DFT results

[r²SCAN] ordered Ga0.25Al0.75N [P1, triclinic], Cm chemical order, 42% hetero-pairs: calculated band-gap energy = 4.12 eV; vs expt.: Ga0.25Al0.75N (alloy, wurtzite, P63mc): band gap = 5.25 eV (film, 300 K, deep-UV photoluminescence)
[SevenNet-l3i5 (machine-learned potential)] NaCl-type lanthanum arsenide, biaxial ε∥ = +4.5%, (001) plane: strain-induced change in total energy = 50.42 meV/atom, half-trace of the in-plane stress tensor (compression negative) = 5.491 GPa
[PBE+D3] SnSi4C7 [P-6] (remark: doubtful: the gap is so narrow that the bands may be inverted): electron band mass = 0.05 m_0
[MEAM (force field)] Fe3Co [Cmmm, orthorhombic], uniaxial [010] strain of -1.5%: strain-induced change in total energy = 1.726 meV/atom, uniaxial stress (tension positive) = -3.134 GPa
[PET-OMAD-S (machine-learned potential)] wurtzite indium(III) arsenide [P63mc, hexagonal], biaxial ε∥ = -3%, (0001) plane: mean atomic volume = 27.1 Å³ per atom; vs expt.: unstrained InAs (F-43m): volume = 27.79 Å³/atom (diffraction)
[rev-vdW-DF2] TiMo3Se4Te4 [Pm, monoclinic], biaxial ε∥ = +2.4%, (001) plane: density of electronic states g(E) within roughly 0.4 eV on either side of the Fermi level = 0.530 states/eV per atom, strain-induced change in total energy = 11.08 meV/atom, half-trace of the in-plane stress tensor (compression negative) = 3.116 GPa
[PET-MAD-S 1.6 (machine-learned potential)] HfTiSe2Te2, sheet, +2% biaxial strain in its plane: strain-induced change in total energy = 6.893 meV/atom, mean normal membrane stress (tension positive) = 1.274 N/m
[GGA-PBEsol] Li2MnF4 [Cmmm, orthorhombic], biaxial ε∥ = -1%, (001) plane: maximum local spin moment = 4.547 Bohr magnetons, strain-induced change in total energy = 1.001 meV/atom, half-trace of the in-plane stress tensor (compression negative) = -0.934 GPa
[BLYP] Ge2Si3C3Sn2 [R3m, rhombohedral]: calculated band-gap energy = 0.00 eV
[GGA-PBE] Sc2GeSiO7 [Cm, monoclinic] (remark: doubtful): hole conductivity effective mass (directional harmonic mean) = 3.058 m_0
[PBE+D3(BJ)] Hg2ZnTe3 [C2, monoclinic] (remark: doubtful: it includes the strain energy of another functional's geometry): ΔEf = -0.16 eV per atom
[HSE06@PBE] In5GaSe6, two-dimensional (2D) nanosheet (remark: doubtful): ionization potential = 6.44 eV